First-principles data

HSE06 gives distorted perovskite CaHfS$_3$ a calculated direct band gap of 2.34 eV. HSE06 gives LiBiTe2 (R-3m) a calculated direct band gap of 1.62 eV, a theoretical density of 6.67 g/cm3 and an energy relative to competing phases of 18 meV/atom. r2SCAN gives CuZn2GaS4 (I-42m) a cell volume per atom of 19 Å^3/atom. As measured, CuZn2GaS4 (I-42m) has a volume of 19.03 Å³/atom (299 K, diffraction). HSE06 predicts that tetragonal Cu$_2$ZnSiSe$_4$ (I-4, No. 82) has a formation energy of -0.6 eV per atom. linear response in PBEsol predicts that tetragonal NaBi (P4/mmm, No. 123) has a λ$_{ep}$ of 0.88. As measured, it has an electron–phonon coupling constant of 0.62 (tetragonal, by McMillan's formula, heat capacity with McMillan formula). PBEsol gives tetragonal SrZnSb$_2$ (P4/nmm, No. 129) a net magnetization of 0.0 Bohr magnetons per atom. r²SCAN+rVV10, from the Fermi surface gives monoclinic La$_2$GeCl$_2$ (C2/m, No. 12) a mean plasma frequency of 2.07 eV. r²SCAN+rVV10 predicts that WMoO6 (P1) has a formation energy of -2.2 eV per atom. PBEsol, from the optical spectrum predicts that tetragonal CaIn$_2$Te (I4/mmm, No. 139) (wavelength: 633, thickness: 10) has an intraband plasma energy ħω_p of 5.41 eV. r²SCAN+rVV10 predicts that In3AlSe4 (R3m) has an electron effective mass of 0.16 m_e. r2SCAN predicts that tetragonal NbSiAs (P4/nmm, No. 129) has a formation energy of -0.6 eV per atom. r²SCAN+rVV10 predicts that orthorhombic NaGaPb$_2$ (C222$_1$, No. 20) has a formation energy of -0.1 eV per atom. r²SCAN+rVV10, for one domain at 0 K predicts that monoclinic ordered Ba$_{0.5}$Sr$_{0.5}$MgS$_2$ (Cm, No. 8) has a magnitude of the longitudinal piezoelectric coefficient d$_{33}$ along c of 6.0 pC/N. r²SCAN+rVV10 gives tetragonal AgTcO$_4$ (I4$_1$/amd, No. 141) a theoretical density of 4.98 g/cm3, an energy relative to competing phases of 59 meV/atom and a cohesive energy (E$_{coh}$) of 4.72 eV per atom. r2SCAN predicts that orthorhombic K$_2$PtAs$_2$ (Cmcm, No. 63) has a theoretical density of 4.99 g/cm3, an energy relative to competing phases of 6 meV/atom and a cohesive energy (E$_{coh}$) of 3.25 eV per atom. PBEsol predicts that hexagonal Ti$_4$AlPN$_2$ (P-6m2, No. 187) has a formation energy of -1.4 eV per atom.